Calculated properties

When tetragonal Al₅CoW (P4/mmm) is calculated with HISS, the atomic volume is 14.5 Å3/atom.
When AgInSiSe4 (I-4) is calculated with PET-MAD-S 1.6 (machine-learned potential), the atomic volume is 26.0 Å3/atom.
When orthorhombic Ag₃Sn is calculated with r²SCAN, the atomic volume is 18.8 Å3/atom. In experiments on it, the volume is 18.49 Å³/atom (diffraction).
We ran PBEsol+D3(BJ) on trigonal CdMgSe₃Zn (P3m1) and found that its atomic volume is 24.7 Å3/atom.
When orthorhombic CuHfInMg (Imm2) is calculated with HSE06, the atomic volume is 19.0 Å3/atom.
We ran BEEF-vdW on triclinic FeNbO₆V (P1) and found that its atomic volume is 12.5 Å3/atom.
When SrMgZnGa2 (I-4m2) is calculated with r²SCAN, the atomic volume is 21.9 Å3/atom.
When zinc blende indium bismuthide is calculated with PET-MAD-S 1.6 (machine-learned potential), the atomic volume is 38.4 Å3/atom. Experimentally, InBi (P4/nmm) has a volume of 29.88 Å³/atom (diffraction).
We ran LDA on tetragonal Pd₄Se (P-42₁c) (-3% biaxial strain in the (001) plane) and found that its atomic volume is 14.8 Å3/atom.
When orthorhombic Cu₂GeSiZr (Cmcm) is calculated with MACE-MPA-0 (machine-learned potential), the atomic volume is 15.0 Å3/atom.
We ran PBEsol+D3 on trigonal Cl₆KMgP (P312) and found that its atomic volume is 25.6 Å3/atom.
When tetragonal CeGeMn (P4/nmm) is calculated with GGA-PBEsol, the atomic volume is 18.6 Å3/atom.
When orthorhombic chlorogermane (Cmc2₁) (at 3 GPa) is calculated with HSE06+D3, the atomic volume is 13.4 Å3/atom.
We ran GGA-PBEsol on rhombohedral HgPb₄SSe₄ (R3m) and found that its atomic volume is 34.8 Å3/atom.
When monoclinic La₃Rb₃S₃SeTe₂ (Cm) is calculated with r²SCAN, the atomic volume is 34.7 Å3/atom.
When monoclinic CuNbO₃ (C2/m) (+1.5% biaxial strain in the (100) plane) is calculated with HSE06, the atomic volume is 14.3 Å3/atom. Experiment gives unstrained CuNbO3 (C2/m) a volume of 13.54 Å³/atom (diffraction).
When tetragonal Hg₂MgSe₅Zn₂ (I-4m2) is calculated with HSE06, the atomic volume is 26.2 Å3/atom.
We ran r²SCAN on cubic O₆RuScSr₂ (Fm-3m) (remark: not the ground state) and found that its atomic volume is 12.7 Å3/atom.
We ran r²SCAN on Y4Pb7Ge (Cm) and found that its atomic volume is 27.6 Å3/atom.
We ran HSE12 on hexagonal BaGaSi (P-6m2) and found that its atomic volume is 26.7 Å3/atom.
When Pt10SiGe (P-1) is calculated with MACE-MPA-0 (machine-learned potential), the atomic volume is 15.5 Å3/atom.
When rhombohedral MgO₄Sc₂ (R3m) is calculated with r²SCAN, the atomic volume is 11.8 Å3/atom.
When hexagonal InNiTi (P6₃/mmc) is calculated with PET-OMat-S (machine-learned potential), the atomic volume is 15.9 Å3/atom.
We ran r2SCAN+rVV10 on tetragonal CaGeNi₄P₂ (P4/mmm) and found that its atomic volume is 13.6 Å3/atom.
We ran r2SCAN+SOC on monoclinic As₂GaIn₃Sb₂ (C2/m) and found that its atomic volume is 24.5 Å3/atom.
We ran AM05 on B2 rhodium aluminide (Pm-3m) (+2% uniaxial strain along [110]) and found that its atomic volume is 13.2 Å3/atom.
When tetragonal AuYZr₂ (P4mm) is calculated with LDA, the atomic volume is 21.8 Å3/atom.
When cubic Fe₂GaV (Fm-3m) (-1.5% biaxial strain in the (001) plane) is calculated with PET-MAD-S 1.6 (machine-learned potential), the atomic volume is 11.1 Å3/atom.
When monoclinic CaClInO₂ (C2/m) is calculated with r2SCAN+D3(BJ)-ATM, the atomic volume is 17.9 Å3/atom.
We ran r2SCAN+rVV10 on monoclinic ordered Ba₀.₅Ca₀.₅S₂ (P2/c) and found that its atomic volume is 26.1 Å3/atom.
When tetragonal BiScZr (P4/nmm) is calculated with N12, the atomic volume is 23.7 Å3/atom.
When orthorhombic Au₃Sb₂Sn (Fmmm) is calculated with r²SCAN, the atomic volume is 23.2 Å3/atom.